Simulation summary

CaSnW2O8 [C2]
functional: r2SCAN+U
magnetization M: 0.00 μB/atom

Be₂GeO₄(100) slab [No. 82]
functional: r2SCAN meta-GGA
surface formation energy: 1.45 J m⁻²

Ba2ScSbO6 [Fm-3m]
functional: HSE06 hybrid DFT
calculated smallest direct gap: 5.40 eV
measured: band gap 4.2 eV (powder, diffuse reflectance)

BeH2 [P-4m2]
functional: r2SCAN meta-GGA
average volume per atom: 8.1 Å^3/atom
measured: BeH2 (Ibam): volume 8.09 Å³/atom (diffraction)